DFT results

Compound  Symmetry  Case  Theory  Remark  Result  measured
AlBN2  -  (11-20) film, thickness ≈ 7 Å, indices referred to the ordered cell, Ga substituted for the outermost Al  optB88-vdW  -  EA 3.5 eV  -
ordered Mg0.75Cd0.25I2  -  sheet  PBEsol  doubtful: it includes the strain energy of another functional's geometry  mixing energy relative to isostructural CdI2 and MgI2 sheets 1.917 meV atom⁻¹  -
PtPdSi2  Pmc2_1, no. 26  -  PET-OMat-S (machine-learned potential)  -  V/N 15 Å3/atom  -
Ti3NbCN3  R3m, no. 160  (11-20) surface plane, 7.6-Å-thick slab  revPBE  -  density of states N(E) averaged over approximately EF ± 0.2 eV 0.484 states/eV per atom  -
Si2GeO6  C222, no. 21  -  PBE  -  me* 0.55 m_0  -
GdFeO3-type LaTiO3  -  (001) surface plane, 5.5-Å-thick slab  PBE  -  WF 2.2 eV  -
2H-MoTe2  P6_3/mmc, no. 194  sheet, layer count 2  PBEsol  -  calculated minimum direct energy gap 1.058 eV  bulk MoTe2 (P63/mmc): smallest direct gap 1.06 eV (spectroscopic ellipsometry)
In4ScAlAs4N2  P3m1  -  PET-MAD-S 1.6 (machine-learned potential)  -  V/N 23 Å3/atom  -